Formula	Space group	System	measured	Method	Remark	Result
Li$_2$VGeO$_5$	#129	-	-	HLE16	-	largest single-site spin moment (m$_{max}$) 1.347 μB
Ba$_2$Sr$_7$	-	film, in (10$\bar{1}$1) orientation,, thickness ≈ 10 Å, indexed as {811} in the underlying cubic cell, Eu substituted for the outermost Sr	-	HISS	-	largest single-site spin moment (m$_{max}$) 7.256 μB
RbCoBiCl$_6$	#149	(11$\bar{2}$0) facet, 6.7-Å-thick slab	-	r2SCAN+rVV10	doubtful: the result may have an error that comes from the set-up or the analysis	largest single-site spin moment (m$_{max}$) 2.557 μB
Tl$_2$MnCl$_2$Br$_4$	#139	-	-	PBEsol+SOC	-	largest single-site spin moment (m$_{max}$) 2.936 μB; magnitude of the largest atomic orbital magnetic moment 0.061 μB
LiFeO$_2$	#63	-	LiFeO2 (tetragonal, I41/amd): ordered moment = 4.5 μB (for Fe, 77 K)	r2SCAN	-	largest single-site spin moment (m$_{max}$) 4.093 μB
BaAgF$_5$	#2	neutral vacancy on the fluorine sublattice (V$_{\mathrm{F}}$) (site 3 of 5), 28-site supercell	-	r2SCAN+D3(BJ)	doubtful: a label or description may not fit the structure that was computed	largest single-site spin moment (m$_{max}$) 0.572 μB
MgCoF5	C2/c	-	-	PBEsol	not the ground state	largest single-site spin moment (m$_{max}$) 3.052 μB
MnSbSe2Br	Pnma	-	-	LDA	not the ground state	largest single-site spin moment (m$_{max}$) 4.532 μB
K$_2$VBr$_6$	#225	(111) facet, 11.7-Å-thick slab	-	HISS	-	largest single-site spin moment (m$_{max}$) 1.104 μB
Cu$_3$Nb$_2$O$_8$	#2	lutetium substitutional on niobium (Lu$_{\mathrm{Nb}}$), 1 out of 4	-	r2SCAN	not the ground state	largest single-site spin moment (m$_{max}$) 0.697 μB
Pb$_2$As$_3$O$_6$Br	#11	tin substitutional on arsenic (Sn$_{\mathrm{As}}$) (site 1 of 3), 1 out of 12	-	HSE06	doubtful: differences from other cells or methods may come from unequal k-meshes, smearings or other settings	largest single-site spin moment (m$_{max}$) 0.142 μB
MnNiSe2O8	P-3m1	neutral Se vacancy, 36-atom cell	-	r2SCAN	not the ground state; doubtful: the result may have an error that comes from the set-up or the analysis	largest single-site spin moment (m$_{max}$) 3.312 μB
LiGdO$_2$	#62	(001) facet, 7.9-Å-thick slab	-	HSE06	-	largest single-site spin moment (m$_{max}$) 6.851 μB
NiBiAsO$_5$	#2	-	-	PBEsol+U	-	largest single-site spin moment (m$_{max}$) 1.819 μB
rhombohedral Al3NdB4O12	-	-	-	TASK	-	largest single-site spin moment (m$_{max}$) 2.871 μB
Rb$_4$Zn$_2$PbSn	#38	neutral lead antisite on the zinc site (Pb$_{\mathrm{Zn}}$), 32-site supercell	-	HSE06	-	largest single-site spin moment (m$_{max}$) 0.185 μB
H$_4$CoO$_2$Br$_2$	#12	-	-	PBEsol	-	largest single-site spin moment (m$_{max}$) 2.426 μB
Gd5V2O12	C2	-	-	r2SCAN	-	largest single-site spin moment (m$_{max}$) 6.753 μB
hexagonal Gd$_2$O$_2$S	#164	(11$\bar{2}$0) facet, 3.8-Å-thick slab	-	PBEsol	-	largest single-site spin moment (m$_{max}$) 6.786 μB
NaNiO2	P21/c	-	NaNiO2 (monoclinic Jahn-Teller distorted layered structure, C2/m): ordered moment = 1 μB (powder, for Ni, neutron diffraction)	r2SCAN+rVV10	-	largest single-site spin moment (m$_{max}$) 0.866 μB
MgZrTa$_2$O$_8$	#3	nitrogen substitutional on oxygen (N$_{\mathrm{O}}$) (site 2 of 4), 1 out of 16	-	HSE06	doubtful: differences from other cells or methods may come from unequal k-meshes, smearings or other settings	largest single-site spin moment (m$_{max}$) 0.676 μB
ZnMn3O7	R-3	-	-	vdW-DF-cx	not the ground state	largest single-site spin moment (m$_{max}$) 2.701 μB
Li$_2$NbO$_3$	#12	vanadium substitutional on niobium, 1 out of 6	-	PBEsol	doubtful: two programs disagree under PBEsol	largest single-site spin moment (m$_{max}$) 1.320 μB
CaCrF$_5$	#15	-	-	HSE06	-	largest single-site spin moment (m$_{max}$) 2.855 μB